According to DFT-r2SCAN, CaBe2As2 (P-3m1) (ε_[0001] = -2%, uniaxial) (remark: without LO-TO splitting) has a highest Γ-point phonon frequency of 492 cm^-1. At the CHGNet 0.3.0 (machine-learned potential) level, HfGeO4 (Pmn21) (remark: without LO-TO splitting) shows a highest Γ-point phonon frequency of 758 cm^-1. Experiment gives Si0.5Ge0.5 (diamond-type random alloy, Fd-3m) a highest zone-centre phonon of 490 cm⁻¹ (film, 300 K, Raman scattering). At the CHGNet 0.3.0 (machine-learned potential) level, ordered Si0.5Ge0.5 (P-6m2) (+1.6% biaxial strain parallel to (10-10)) (remark: without LO-TO splitting) shows a highest Γ-point phonon frequency of 346 cm^-1. According to PET-OMAD-S (machine-learned potential), HgIn (R-3m) (-1.2% biaxial strain parallel to (0001)) (remark: without LO-TO splitting) has a highest Γ-point phonon frequency of 135 cm^-1. According to GFN1-xTB (tight binding), Ge5Si (P3m1) (remark: without LO-TO splitting) has a highest Γ-point phonon frequency of 317 cm^-1. Experimentally, ScN (Fm-3m) has a highest zone-centre phonon of 340.7 cm⁻¹ (film, spectroscopic ellipsometry). At the DFT-PBEsol level, h-ScN (P63/mmc) (remark: without LO-TO splitting) shows a highest Γ-point phonon frequency of 502 cm^-1. According to DFT-PBE, Rb2PtCl4 (P4/mmm) (remark: without LO-TO splitting) has a highest Γ-point phonon frequency of 314 cm^-1. According to MACE-MPA-0 (machine-learned potential), ordered Ga0.8Al0.2N (I-4) (remark: without LO-TO splitting) has a highest Γ-point phonon frequency of 675 cm^-1. At the DFT-PBE level, cubic Na3SbSe4 (+1.2% biaxial strain parallel to (001)) (remark: without LO-TO splitting) shows a highest Γ-point phonon frequency of 242 cm^-1. At the DFT (LDA) level, ordered GaAs0.5Sb0.5 (P3m1) (lattice parameters set to In2AsSb values) (remark: without LO-TO splitting) shows a highest Γ-point phonon frequency of 195 cm^-1. According to DFT-PBEsol, L10 PdZn (P4/mmm) (+1.6% uniaxial strain along [001], other dimensions held) (remark: without LO-TO splitting) has a highest Γ-point phonon frequency of 207 cm^-1. According to DFT-PBEsol, InAgAu2Sn2 (Immm) (remark: without LO-TO splitting) has a highest Γ-point phonon frequency of 144 cm^-1. According to DFT-PBEsol, ordered Mg0.5Zn0.5O (Pmc21) (ε_[100] = +1%, uniaxial) (remark: without LO-TO splitting) has a highest Γ-point phonon frequency of 544 cm^-1. In the lab, unstrained Ge (4-layer polytype, P63/mmc) shows a highest zone-centre phonon of 299 cm⁻¹ (powder, Raman). According to PET-OMAD-S (machine-learned potential), hexagonal-diamond Ge (P63/mmc) (uniaxially strained by -2.25% along [11-20], zero transverse strain) (remark: without LO-TO splitting) has a highest Γ-point phonon frequency of 291 cm^-1. According to MACE-MPA-0+D3(BJ) (machine-learned potential), Mg4TiSnO8 (P2/m) (remark: without LO-TO splitting) has a highest Γ-point phonon frequency of 701 cm^-1. Measurements on RuTe2 (Pa-3) find a highest zone-centre phonon of 247 cm⁻¹ (single crystal, 80 K, far-infrared reflectance peak). At the DFT-PBEsol level, orthorhombic RuTe2 (remark: without LO-TO splitting) shows a highest Γ-point phonon frequency of 243 cm^-1. At the DFT-PBE level, AgHgIn6 (P-6m2) (remark: without LO-TO splitting) shows a highest Γ-point phonon frequency of 117 cm^-1. At the GFN1-xTB (tight binding) level, Ge3Si5 (P3m1) (-1.5% biaxial strain in the (0001) plane, other dimensions held) (remark: without LO-TO splitting) shows a highest Γ-point phonon frequency of 466 cm^-1. According to PET-MAD-S 1.6+D3(BJ) (machine-learned potential), TiSnS4 (P-3m1) ((0001) plane strained biaxially by +2.4%, remaining dimensions unchanged) (remark: without LO-TO splitting) has a highest Γ-point phonon frequency of 369 cm^-1. According to DFT-PBEsol, ordered KCl0.5Br0.5 (R-3m) (+2.25% biaxial strain parallel to (0001)) (remark: without LO-TO splitting) has a highest Γ-point phonon frequency of 143 cm^-1. At the DFT-PBEsol level, In2AlP2As (I-4m2) (remark: without LO-TO splitting) shows a highest Γ-point phonon frequency of 394 cm^-1. At the MACE-MPA-0+D3(BJ) (machine-learned potential) level, In4Te2SeS (P3m1) (remark: without LO-TO splitting) shows a highest Γ-point phonon frequency of 238 cm^-1. At the PET-OMat-S (machine-learned potential) level, FePd3Ni3Al (P-4m2) (remark: without LO-TO splitting) shows a highest Γ-point phonon frequency of 298 cm^-1. According to DFT-r2SCAN, Ga3PSb2 (Imm2) (-2.4% biaxial strain in the (010) plane) (remark: without LO-TO splitting) has a highest Γ-point phonon frequency of 359 cm^-1. According to DFT-PBE, a sheet of AsSbSTe2 (remark: without LO-TO splitting) has a highest Γ-point phonon frequency of 241 cm^-1. At the SevenNet-0+D3(BJ) (machine-learned potential) level, Sn3SSe5 (P3m1) (remark: without LO-TO splitting) shows a highest Γ-point phonon frequency of 263 cm^-1. According to PET-OMAD-S (machine-learned potential), CsGeClI2 (Pmmm) (remark: without LO-TO splitting) has a highest Γ-point phonon frequency of 144 cm^-1. At the DFT-PBE level, Sb4Al2P3As3 (P3m1) (remark: without LO-TO splitting) shows a highest Γ-point phonon frequency of 475 cm^-1. According to PET-MAD-S 1.6 (machine-learned potential), ScInN2 (R-3m) (remark: without LO-TO splitting) has a highest Γ-point phonon frequency of 607 cm^-1. Experimentally, SiC (F-43m) has a highest zone-centre phonon of 797.5 cm⁻¹ (3C (zinc blende), 292 K, FTIR reflectance). At the GFN1-xTB (tight binding) level, 3C-SiC (F-43m) (remark: without LO-TO splitting) shows a highest Γ-point phonon frequency of 687 cm^-1. According to DFT (LDA), alpha-SnO (P4/nmm) (-0.8% biaxial strain parallel to (100)) (remark: without LO-TO splitting) has a highest Γ-point phonon frequency of 474 cm^-1. According to DFT-PBEsol, ordered Mg0.5Zn0.5Te (Pmn21) (remark: without LO-TO splitting) has a highest Γ-point phonon frequency of 267 cm^-1.